Calculated properties

C10H4Cl2N4Te4 (P21/c)
functional: B3PW91
calculated bandgap: 2.02 eV

VTe (No. 63)
functional: PBEsol
V/N: 20.7 A^3/atom
observed: VTe (P63/mmc): volume 20.61 Å³/atom (diffraction)